Simulation summary

At the HSE06 level, orthorhombic zinc phosphinate (Zn(H$_2$PO$_2$)$_2$) (space group Pmma, #51) shows a high-frequency dielectric constant ε$_∞$ of 2.60, a refractive index of 1.61, a birefringence of 0.009, a normal-incidence reflectivity from ε$_∞$ of 0.055 and an electronic polarisability of 10.2 Å³ per formula unit. According to r²SCAN+U and HSE06, orthorhombic LiLa$_4$CoO$_8$ (space group Cmmm, #65) has a high-frequency dielectric constant ε$_∞$ of 4.65, an ionic dielectric constant of 31.1, a refractive index of 2.16, a birefringence of 0.026, a normal-incidence reflectivity from ε$_∞$ of 0.134 and an electronic polarisability of 23.9 Å³ per formula unit. At the r2SCAN level, cheremnykhite (Pb$_3$Zn$_3$V$_2$TeO$_{14}$) shows a high-frequency dielectric constant ε$_∞$ of 4.18, a refractive index of 2.04, a birefringence of 0.012, a normal-incidence reflectivity from ε$_∞$ of 0.118, an electronic polarisability of 41.2 Å³ per formula unit and a highest polar longitudinal optical phonon frequency of 900 cm⁻¹. Experimentally, Pb3Zn3V2TeO14 (cheremnykhite) has a refractive index of 1.986 (at 589 nm, least principal value). According to PBEsol+U, Li8IrO6 (space group R-3) has a high-frequency dielectric constant ε$_∞$ of 4.71, an ionic dielectric constant of 7.19, a refractive index of 2.17, a birefringence of 0.088, a normal-incidence reflectivity from ε$_∞$ of 0.136 and an electronic polarisability of 16.5 Å³ per formula unit. At the HSE06 level, tetragonal Sr$_2$RuNbO$_6$ (space group I4/m, #87) shows a high-frequency dielectric constant ε$_∞$ of 5.62, a refractive index of 2.37, a birefringence of 0.010, a normal-incidence reflectivity from ε$_∞$ of 0.165 and an electronic polarisability of 18.2 Å³ per formula unit. At the r²SCAN and r²SCAN+rVV10 level, orthorhombic Ba$_2$ZnSe$_3$ (space group Pnma, #62) shows a high-frequency dielectric constant ε$_∞$ of 5.62, an ionic dielectric constant of 6.71, a refractive index of 2.37, a birefringence of 0.069, a normal-incidence reflectivity from ε$_∞$ of 0.165 and an electronic polarisability of 25.6 Å³ per formula unit. At the HSE06 level, monoclinic Ca$_2$TeO$_5$ (space group C2/c, #15) shows a high-frequency dielectric constant ε$_∞$ of 3.30, a refractive index of 1.82, a birefringence of 0.031, a normal-incidence reflectivity from ε$_∞$ of 0.084 and an electronic polarisability of 11.0 Å³ per formula unit. At the HSE06 level, cubic K$_2$LiAlF$_6$ shows a high-frequency dielectric constant ε$_∞$ of 1.99, a refractive index of 1.41, a birefringence of 0.000, a normal-incidence reflectivity from ε$_∞$ of 0.029 and an electronic polarisability of 7.10 Å³ per formula unit. Measurements on K2LiAlF6 (phase not stated) find a refractive index of 1.391 (single crystal, at 589 nm, in the basal plane). According to HSE06, β-copper divanadate (space group C2/c, #15) has a high-frequency dielectric constant ε$_∞$ of 4.11, a refractive index of 2.03, a birefringence of 0.210, a normal-incidence reflectivity from ε$_∞$ of 0.115 and an electronic polarisability of 17.8 Å³ per formula unit. Experimentally, it has a refractive index of 2.055 (β, at 589 nm). At the r2SCAN level, ferroelectric KDP (monobasic potassium phosphate) shows a high-frequency dielectric constant ε$_∞$ of 2.24, an ionic dielectric constant of 3.69, a refractive index of 1.50, a birefringence of 0.045, a normal-incidence reflectivity from ε$_∞$ of 0.040 and an electronic polarisability of 6.77 Å³ per formula unit. In the lab, KH2PO4 (I-42d) shows an electronic permittivity of 2.16 (single crystal, at 500 nm, along c, square of index near 500 nm, not long-wavelength limit), a refractive index of 1.51 (at 546.1 nm) and a size of the birefringence of 0.0418 (at 532 nm). At the r²SCAN+U and HSE06 level, tetragonal GaCrAsO$_6$ (space group P4$_2$nm, #102) (remark: has imaginary modes) shows a high-frequency dielectric constant ε$_∞$ of 5.46, a refractive index of 2.34, a birefringence of 0.066, a normal-incidence reflectivity from ε$_∞$ of 0.161, an electronic polarisability of 12.1 Å³ per formula unit and a highest polar longitudinal optical phonon frequency of 836 cm⁻¹. At the HSE06 level, Ruddlesden-Popper Ca$_3$Ti$_2$O$_7$ shows a high-frequency dielectric constant ε$_∞$ of 4.43, a refractive index of 2.10, a birefringence of 0.026, a normal-incidence reflectivity from ε$_∞$ of 0.126 and an electronic polarisability of 18.2 Å³ per formula unit. Experiment gives it a refractive index of 2.22 (at 589 nm, greatest principal value). According to HSE06, trigonal SrCoAsO$_6$ (space group P312, #149) has a high-frequency dielectric constant ε$_∞$ of 5.23, a refractive index of 2.29, a birefringence of 0.641, a normal-incidence reflectivity from ε$_∞$ of 0.153 and an electronic polarisability of 15.6 Å³ per formula unit. At the HSE06 level, monoclinic lanthanum cobalt manganese oxide (La$_2$CoMnO$_6$) (space group P2$_1$/c, #14) shows a high-frequency dielectric constant ε$_∞$ of 5.87, a refractive index of 2.42, a birefringence of 0.023, a normal-incidence reflectivity from ε$_∞$ of 0.173 and an electronic polarisability of 17.5 Å³ per formula unit. Experimentally, it has an electronic permittivity of 3.84 (monoclinic double perovskite, ceramic, 300 K, infrared reflectivity). According to r2SCAN, monoclinic SrP$_7$ (space group P2$_1$/c, #14) has a high-frequency dielectric constant ε$_∞$ of 9.25, an ionic dielectric constant of 1.82, a refractive index of 3.04, a birefringence of 0.579, a normal-incidence reflectivity from ε$_∞$ of 0.255 and an electronic polarisability of 30.9 Å³ per formula unit. At the HSE06 level, tetragonal MgAl$_2$Te$_4$ (space group I$\bar{4}$, #82) shows a high-frequency dielectric constant ε$_∞$ of 6.30, a refractive index of 2.51, a birefringence of 0.037, a normal-incidence reflectivity from ε$_∞$ of 0.185 and an electronic polarisability of 34.4 Å³ per formula unit.